Computed values

When Al₅Sn (Cmmm) is calculated with PET-MAD-S 1.6 (machine-learned potential), the formation energy is 0.13 eV per atom.
When ZrNbTi₂N₄ (Pmm2) is calculated with SCAN (remark: doubtful: it includes the strain energy of another functional's geometry), the formation energy is -1.68 eV per atom.
We ran r²SCAN on Li₂GeTe₃ (Imm2) and found that its volume is 30.4 Å³ per atom.
We ran HSE on MnRhPtSn (F4̄3m) and found that its computed band gap is 0.00 eV.
We ran LDA on Au₂GeSTe₂ (P3m1) and found that its density of states within about 0.2 eV of the Fermi level is 0.452 states/eV per atom.
When La3Tl3S3TeSe2 (Cm) is calculated with GGA-PBEsol, the volume is 30.3 Å³ per atom.
We ran r2SCAN-L on W3Mo5 (P4/mmm) (on the lattice of W3Cr5) and found that its density of states within about 0.2 eV of the Fermi level is 0.485 states/eV per atom.
When NiSnF₆ (R3̄) (-3% strain along [0001], no Poisson relaxation) is calculated with GGA-PBEsol (remark: without LO-TO splitting), the highest zone-center phonon is 581 cm⁻¹.
When Re₄S₄Te₃Se (R3m) is calculated with MACE-MPA-0 (machine-learned potential), the transverse speed of sound in a polycrystal is 2.242 km/s and the elastic Debye temperature is 268.4 K.
We ran r2SCAN+D4 on InGa₂AlAsP₃ (Cm) and found that its mean electronic relative permittivity is 9.329 and its long-wavelength refractive index (mean over directions) is 3.054.
When Sr2CuZnO4 (P4/mmm) (+2% biaxial strain in the (001) plane) is calculated with r2SCAN-L, the density of states within about 0.2 eV of the Fermi level is 0.095 states/eV per atom.
We ran r²SCAN on SrBa2Br5Cl (Cm) (remark: doubtful) and found that its hole mass (harmonic mean over directions) is 0.981 m_e.
When CuPt-ordered InAlP₂ (under 3 GPa) is calculated with r²SCAN, the lattice constant a is 3.970 Å, the lattice constant c is 19.50 Å, the density is 3.814 g/cm³, the mean distance to the nearest neighbour is 2.383 Å, the shortest distance from P to its first shell of neighbours is 2.328 Å and the longest distance from P to its first shell of neighbours is 2.526 Å.
When NaLi₃Sr₂Te₄ (Cm) is calculated with PET-MAD-S 1.6 (machine-learned potential), the bulk modulus is 30 GPa.
When Ba₃Y₄O₉ (R3) is calculated with GW (G0W0 from r2SCAN), the computed band gap is 4.80 eV. In the lab, Ba3Y4O9 (R3) shows a band gap of 5.59 eV (powder, diffuse reflectance).
We ran GGA-PBEsol on Ta3Rh5 (Amm2) and found that its formation energy is -0.50 eV per atom.
When NbWSSe3 (P3m1) is calculated with GFN1-xTB (tight binding) (remark: doubtful: it relaxed to a cell whose proportions differ from the given one's by over 8%; without LO-TO splitting), the highest zone-center phonon is 329 cm⁻¹.
We ran PET-MAD-S 1.6 (machine-learned potential) on LiPbSeI (R3m) and found that its volume is 28.8 Å³ per atom.
We ran GGA-PBEsol on Ba3P2O2Se6 (P-3m1) (-0.75% biaxial strain in the (0001) plane) (remark: without LO-TO splitting) and found that its highest zone-center phonon is 1050 cm⁻¹.
We ran PET-MAD-S 1.6 (machine-learned potential) on Cu5Si (P-62m) (-3% uniaxial strain along [11-20], other dimensions held) (remark: without LO-TO splitting) and found that its highest zone-center phonon is 302 cm⁻¹.
We ran r²SCAN on Pd₆Au₂Mg₃Cd (I4mm) and found that its density is 10.46 g/cm³, its mean distance to the nearest neighbour is 2.731 Å, its lattice constant a is 4.600 Å, its lattice constant c is 18.27 Å and its mean distance from the Mg site to its 12 nearest neighbours is 2.879 Å.
When LiGaSe₂ (I4̄2d) is calculated with GGA-PBEsol, the volume is 23.0 Å³ per atom. In the lab, LiGaSe2 (Pna21) shows a volume of 22.98 Å³/atom (diffraction).
When Au₄Mg₃In₅ (P4̄3m) is calculated with LDA, the volume is 21.7 Å³ per atom.
When ZrAlGa₂ (P4/mmm) is calculated with r²SCAN, the density of states within about 0.2 eV of the Fermi level is 0.421 states/eV per atom and the mean Fermi velocity is 7.552 10⁵ m/s.